With r²SCAN+SOC, we obtain for TiMoNbIr (F-43m) a volume per atom of 16 Å3/atom. With HSE12, we obtain for BaSrCrTaO6 (F-43m) (at 6 GPa) (remark: not the ground state) a volume per atom of 12 Å3/atom. With OFR2, we obtain for Mg3GaN (Pm-3m) a volume per atom of 15 Å3/atom. With HISS, we obtain for RuNi2Si3 (P4/mmm) a volume per atom of 11 Å3/atom. Calculations on MgCd2HgTe4 (P-42m) with LDA yield a volume per atom of 33 Å3/atom. With HSE06, we obtain for Ta2Nb2AsBi3 (Pmm2) a volume per atom of 21 Å3/atom. With rev-vdW-DF2, we obtain for TaNb2Mo5 (I4/mmm) a volume per atom of 16 Å3/atom. With PBEsol, we obtain for rutile WO2 (P42/mnm) (+0.5% biaxial strain in the (100) plane) a volume per atom of 11 Å3/atom. Experimentally, unstrained WO2 (P21/c) has a volume of 11.09 Å³/atom (diffraction). Calculations on Mg2SeTe (I-42d) (-0.75% biaxial strain in the (100) plane) with r²SCAN yield a volume per atom of 30 Å3/atom. With HSE06, we obtain for Pb2MgSnSe4 (P2/m) a volume per atom of 27 Å3/atom. Calculations on SrCaNi2Ag2Si4 (C222) with HSE06 yield a volume per atom of 18 Å3/atom. With AM05, we obtain for ZrCuAuZn (F-43m) a volume per atom of 16 Å3/atom. Calculations on InGa2AlN2As2 (Pm) with PBEsol yield a volume per atom of 17 Å3/atom. With PET-OMAD-S (machine-learned potential), we obtain for NiCu3Ag2 (P-3m1) (+1% uniaxial strain along [0001]) a volume per atom of 13 Å3/atom. Calculations on LaRh (P21/m) with N12 yield a volume per atom of 23 Å3/atom. Calculations on wurtzite BAs (P63mc) (+0.5% biaxial strain in the (10-10) plane) with GFN1-xTB (tight binding) yield a volume per atom of 13 Å3/atom. In the lab, unstrained BAs (F-43m) shows a volume of 13.63 Å³/atom (diffraction).